First-principles data

compound	space group	case	theory	remark	electron affinity [eV]	measured
Ga$_{2}$GeTe(101) surface	I$\bar{4}$2d, tetragonal	a half-occupied layer of Ga termination above Te, from the bulk band edges	r²SCAN+rVV10	-	3.95	-
VCu$_{3}$Te$_{3}$Se(11$\bar{2}$0) surface	R3m, rhombohedral	a half-occupied layer of Cu$_{2}$Te$_{2}$ termination above CuVTeSe, from the bulk band edges	r²SCAN	-	3.71	-
AlZnAsS(11$\bar{2}$0) surface	R3m, rhombohedral	AlZnAsS termination above AlZnAsS, from the bulk band edges	r²SCAN	-	3.80	-
Zn$_{2}$La$_{2}$O$_{5}$(010) surface	Pnma, orthorhombic	a half-occupied layer of O termination above Zn, from the bulk band edges	r²SCAN	-	2.18	-
Y3MnAlS7	P63	(10-10) surface, ending in half a plane of Mn over S, from the bulk band edges	r²SCAN	-	3.19	-
CdHg$_{2}$MgS$_{4}$(001) surface	I$\bar{4}$2m, tetragonal	a half-occupied layer of Hg termination above 2 S, from the bulk band edges	HSE06	-	4.65	-
BeZnSe$_{2}$(110) surface	Pna2$_{1}$, orthorhombic	BeSe termination above BeSe, from the bulk band edges	HSE06	-	2.77	-
Cu₆NbS₈Ta(100) surface	P4̄m2, #115	a half layer of Cu₂S₂ termination above CuNbS₂, Cu₂S₂ and CuTaS₂, from the bulk band edges	HSE06	-	2.87	-
monoclinic barium bismuth oxide(001) surface	C2/m, monoclinic	a half-occupied layer of Bi termination above 2 O, from the bulk band edges	r²SCAN	-	3.24	-
C₅H₉ErN₂O₈	C222₁, #20	(100)-oriented surface, top layer half a layer of H₆C₄, then 2 H, from the bulk band edges	r²SCAN+rVV10	4f levels left out	2.19	-
Cr$_{2}$CoSe$_{4}$(20$\bar{1}$) surface	C2/m, monoclinic	Se termination above Cr, from the bulk band edges	HSE06	-	4.37	-
barium copper tin sulfide (BaCu$_{2}$SnS$_{4}$)	P3$_{1}$21, trigonal	(0001) surface, a half-occupied layer of Ba termination above S, from the bulk band edges	HSE06	-	2.42	BaCu2SnS4 (P3121): electron affinity 3.28 eV (film, UPS and inverse photoemission)
beta-B2O3	Cmc21	(100) surface, ending in O over B, from the bulk band edges	HSE06	-	-0.35	-
stannite HgCu$_{2}$GeS$_{4}$(101) surface	-	a half-occupied layer of Hg termination above S, from the bulk band edges	HSE06	-	4.44	-
HgMg$_{2}$Te$_{3}$(33$\bar{1}$) surface	Cc, monoclinic	HgMg2Te3 termination above HgMg2Te3, from the bulk band edges	r²SCAN+rVV10	-	4.03	-
iridium(III) fluoride (IrF$_{3}$)	R$\bar{3}$c, rhombohedral	(10$\bar{1}$0) surface, IrF$_{3}$ termination above IrF$_{3}$, from the bulk band edges	HSE06	-	3.85	-
UPr$_{2}$Se$_{5}$(001) surface	Pnma, orthorhombic	Se termination above 3 Se, from the bulk band edges	r²SCAN+rVV10	4f levels left out	4.92	-
HgTlAsS$_{3}$(111) surface	Cmce, orthorhombic	S (out of TlS) termination above Hg, S, As (out of AsS), S (out of AsS), As (out of AsS), S, Hg, S (out of AsS), Tl, Tl (out of TlS) and S, from the bulk band edges	HSE06	-	4.22	-
rock-salt magnesium selenide(311) surface	Fm$\bar{3}$m, cubic	a half-occupied layer of Mg termination above Se, from the bulk band edges	HSE06	-	2.73	-
Ag$_{2}$ZrSe$_{2}$O$_{6}$F$_{2}$(021) surface	Cmce, orthorhombic	a half-occupied layer of Ag$_{2}$Se$_{4}$ termination above O, from the bulk band edges	HSE06	-	2.91	-
Y2O2(CN2)	P63/mmc	(0001) surface, ending in O over Y, from the bulk band edges	HSE06	-	1.58	-
potassium trichlorocadmate (KCdCl$_{3}$)	Pnma, orthorhombic	(001) surface, Cl termination above K, from the bulk band edges	HSE06	-	2.64	-
C$_{8}$H$_{14}$N$_{2}$O$_{9}$Sr(110) surface	C2/c, monoclinic	a half-occupied layer of O termination above HN, from the bulk band edges	r²SCAN+rVV10	-	1.82	-
SnZn$_{2}$SiP$_{4}$(110) surface	I$\bar{4}$, tetragonal	ZnSnP$_{2}$ termination above P, from the bulk band edges	r²SCAN	-	3.95	-